First-principles data

## rock-salt AgCl (Fm-3m), Li substituting for Ag, 1 in 16
DFT-PBEsol results
computed max. energy gap near EF: 0.789 eV
computed E_LUMO − E_HOMO: 0.789 eV
experiment: undoped AgCl (Fm-3m): band gap = 3.2 eV (indirect)

## WMoS2Se2 (Pm)
r²SCAN+rVV10 results
computed max. energy gap near EF: 0.951 eV
computed E_LUMO − E_HOMO: 0.951 eV
experiment: WMoS2Se2 (alloy, P63/mmc): optical gap = 1.74 eV (nanostructure, UV-Vis absorbance)

## Zn4Se2STe (Pm), Te(Se)^0 (site 1 of 2), 32-atom supercell
DFT-HSE06 results
computed max. energy gap near EF: 1.954 eV
computed E_LUMO − E_HOMO: 1.954 eV

## ScBi2FeO6 (R3)
PBE+U results
remark: not the ground state
computed max. energy gap near EF: 2.531 eV
computed E_LUMO − E_HOMO: 2.531 eV

## GeSi7 (R3m), +1% in-plane biaxial strain, (0001)-oriented (pseudocubic {111})
DFT (LDA) results
computed max. energy gap near EF: 0.366 eV
computed E_LUMO − E_HOMO: 0.366 eV

## WMoS3Se (P3m1), Cr(W), substitution level 1/4
DFT-HSE06 results
remark: doubtful
computed max. energy gap near EF: 1.067 eV
computed E_LUMO − E_HOMO: 1.067 eV

## Al6P2AsSb3 (Pmm2)
DFT-PBEsol results
computed max. energy gap near EF: 0.791 eV
computed E_LUMO − E_HOMO: 0.791 eV

## Zr2TiSnN4Cl4 (Fmm2)
vdW-DF-C09 results
computed max. energy gap near EF: 1.247 eV
computed E_LUMO − E_HOMO: 1.247 eV

## Be3ZnO4 (I-42m), Va(Zn)^0, +0.5% biaxial strain in the (001) plane, 32-atom supercell
DFT-PBEsol results
computed max. energy gap near EF: 3.774 eV
computed E_LUMO − E_HOMO: 0.292 eV

## PbMoO4 (C2/c)
DFT-r2SCAN results
computed max. energy gap near EF: 2.855 eV
computed E_LUMO − E_HOMO: 2.855 eV

## K2Sb4S7 (C2/c), Va(S)^0 (site 1 of 4), 26-atom supercell
DFT-r2SCAN results
computed max. energy gap near EF: 1.175 eV
computed E_LUMO − E_HOMO: 1.175 eV

## Ba3CaF4Cl4 (I4mm), neutral Ba vacancy (site 1 of 2), 24-atom cell
r²SCANh+D4 results
remark: doubtful
computed max. energy gap near EF: 3.316 eV